formula; symmetry; case; method; V/N [Å^3/atom]; expt.
Nb4O12Tl3; R-3m, No. 166; -; r2SCAN; 15.7; -
MnAu3Pb2Sn2; P-3m1; -; r2SCAN; 23.6; -
AgMn16O48Cl15; Pm; -; HSE06+D3; 17.4; -
Ba3KNa5O6; P21/m, No. 11; -; PBE0; 17.6; -
Pa3As4; I-43d; -; r2SCAN; 22.7; -
CHg26S26Si; F-43m, No. 216; spin-paired calculation; HSEsol; 24.7; -
Te2TlZr3; P4/mmm, No. 123; -; r2SCAN; 26.5; -
VS; P1; -; r2SCAN+rVV10; 15.9; VS (P63/mmc): volume 14.21 Å³/atom (diffraction)
Au2CsLuSb2; P63/mmc, No. 194; -; PBEsol; 29.0; -
Nd2Rh2Al; Fdd2; -; r2SCAN; 21.7; -
Li2TlBiMgSe4; R3m; -; r2SCAN; 25.0; -
AlZr6N8; Fm-3m; -; r2SCAN; 12.2; -
RbAl2SbTe2; P-4m2; -; optB86b-vdW; 32.9; -
AuErO2; R-3m, No. 166; -; r2SCAN; 15.9; -
Cl2Nd3Zn2; I4/mmm, No. 139; -; r2SCAN+rVV10; 23.5; -
Nb13O33; C2, No. 5; -; r2SCAN; 13.9; -
YZnAsO; P4/nmm; -; HSE06; 17.3; -
Ba2CoRuO6; P63/mmc; -; r2SCAN; 13.3; -
IrO4Y; P21/c, No. 14; -; r2SCAN+rVV10; 12.0; -
C12CuN16Ti32; R32, No. 155; spin-paired calculation; r2SCAN; 10.4; -
CaF4Zn; I41/a, No. 88; -; r2SCAN; 12.7; volume 13.00 Å³/atom (diffraction)
C9F2KSc4Zr6; R-3m, No. 166; -; r2SCAN+rVV10; 13.3; -
Ba4Pt4CdZn2In; P222; -; r2SCAN; 26.5; -
CuAlCl4; P-42c; -; HSE06; 26.7; CuAlCl4 (Pna21): volume 25.06 Å³/atom (293 K, diffraction)